{"formula": "SrCuSnO₄", "sg": "I4mm", "case": "on the lattice of CaCuSnO4", "xc": "GGA-PBEsol", "remark": "doubtful", "density of states within about 0.2 eV of the Fermi energy [states/eV per atom]": 0.119}
{"formula": "LuSi₂NbO₈", "sg": "I-4m2", "xc": "MACE-MPA-0+D3(BJ) (machine-learned potential)", "remark": "without LO-TO splitting", "top zone-centre optical mode [cm-1]": 1020}
{"formula": "Fe₄N", "sg": "Pm-3m", "case": "no spin", "xc": "LAK", "density of states within about 0.2 eV of the Fermi energy [states/eV per atom]": 2.217, "E − EFM (reference started ferromagnetic) [meV per Fe atom]": 1513}
{"formula": "defect chalcopyrite ZnGa₂S₄", "sg": "I-4", "case": "+1% uniaxial strain along [100]", "xc": "GGA-PBEsol", "average electron effective mass [mₑ]": 0.22}
{"formula": "Cs₂Se", "sg": "P6₃/mmc", "xc": "r²SCAN", "average volume per atom [A^3/atom]": 42.0}
{"formula": "Ni6BSi2", "sg": "P-62m", "case": "+1% biaxial strain in the (0001) plane", "xc": "GGA-PBEsol", "calculated band gap [eV]": 0.00}
{"formula": "wurtzite InN", "sg": "P63mc", "case": "+2.4% uniaxial strain along [0001], other dimensions held", "measured": "unstrained InN (P63mc): band gap 0.7 eV (photoluminescence)", "xc": "HSEsol", "calculated band gap [eV]": 0.53}
{"formula": "ScInAl₂Se₆", "sg": "R3", "xc": "MACE-MPA-0 (machine-learned potential)", "E_form [eV atom⁻¹]": -0.89}
{"formula": "willemite-II Si₃N₄", "xc": "r²SCAN", "structural energy difference relative to the P63/m form [meV atom⁻¹]": 99.57}
{"formula": "In₂GaAs₃", "sg": "P6₃mc", "case": "+0.5% biaxial strain in the (0001) plane", "xc": "GGA-PBE", "average volume per atom [A^3/atom]": 27.9}
{"formula": "LaSbFe₂O₆", "sg": "R3", "xc": "GGA-PBE", "crystallographic density Dx [g/cm^3]": 6.464, "nearest-neighbor distance averaged over all atoms [angstrom]": 2.008, "lattice parameter a [angstrom]": 5.520, "unit-cell edge length c [angstrom]": 13.68, "⟨d⟩ from the Fe site to its 6 NNs [angstrom]": 1.997}
{"formula": "BaAgAs", "sg": "P6₃/mmc", "case": "+3% biaxial strain in the (10-10) plane", "xc": "HSEsol", "calculated band gap [eV]": 0.27}
{"formula": "matlockite-type BaFI", "case": "-0.8% uniaxial strain along [100]", "measured": "unstrained BaFI (P4/nmm): static permittivity 8.8", "xc": "GGA-PBEsol", "static dielectric constant": 9.7}
{"formula": "La₂TiBiO₆", "sg": "P4/mmm", "xc": "PET-OMat-S (machine-learned potential)", "lowest zone-center optical phonon frequency (negative if imaginary) [cm-1]": -248.8}
{"formula": "ordered AlP₀.₅As₀.₅", "sg": "P-4m2", "xc": "HSE", "calculated smallest valence-to-conduction band gap at the same k-point [eV]": 2.221}
{"formula": "skutterudite CoSb₃", "case": "+1.5% uniaxial strain along [111]", "measured": "CoSb3 (skutterudite, Im-3): band gap 0.04 eV (p-type, low-temperature quantum oscillations, Shubnikov-de Haas)", "xc": "TPSS", "calculated smallest valence-to-conduction band gap at the same k-point [eV]": 0.187}
{"formula": "In2Al2S3Se", "sg": "Pm", "case": "-0.75% biaxial strain in the (010) plane", "xc": "GW (G0W0 from PBE)", "calculated smallest valence-to-conduction band gap at the same k-point [eV]": 2.472}
{"formula": "WSiC₂", "sg": "P-4m2", "xc": "SevenNet-0 (machine-learned potential)", "remark": "without LO-TO splitting", "top zone-centre optical mode [cm-1]": 685}
{"formula": "Ge", "sg": "Ia-3", "case": "+1.5% biaxial strain in the (110) plane", "xc": "GGA-PBEsol", "calculated band gap [eV]": 0.00}
{"formula": "IrRh₂Co₉", "sg": "P-62m", "xc": "GGA-PBE", "net magnetization [Bohr magnetons per atom]": 1.41}
{"formula": "WSeO₆", "sg": "Pmma", "xc": "GGA-PBEsol", "remark": "doubtful: it includes the strain energy of another functional's geometry", "E_form [eV atom⁻¹]": -1.08}
{"formula": "BaPbSn₂O₆", "sg": "P4/mmm", "xc": "GGA-PBEsol", "lowest zone-center optical phonon frequency (negative if imaginary) [cm-1]": -83.12, "⟨ε∞⟩": 5.466, "long-wavelength index of refraction (isotropic average)": 2.338}
{"formula": "ordered GaSe₀.₇₅S₀.₂₅", "sg": "P3m1", "case": "-4.5% biaxial strain in the (0001) plane, other dimensions held", "xc": "r2SCAN+D3(BJ)", "hole conductivity effective mass (directional harmonic mean) [mₑ]": 0.387, "ΔE vs. the undeformed cell [meV atom⁻¹]": 46.89, "average in-plane normal stress (+ tensile, − compressive) [GPa]": -7.635}
{"formula": "NbNi9Ga2", "sg": "P4/mmm", "case": "+2% biaxial strain in the (001) plane", "xc": "GGA-PBEsol", "remark": "doubtful: the average over energy may be far from the value at the Fermi level itself, and can even change the other way", "density of states within about 0.4 eV of the Fermi energy [states/eV per atom]": 0.553}